How well do first-principles methods describe CuCr2O7·2H2O (P21/c)?

Volume
- calculated, r2SCAN+U+rVV10: 10.62 Å³/atom
- calculated, r2SCAN+rVV10: 10.54 Å³/atom
- experiment: 11.31 Å³/atom (diffraction)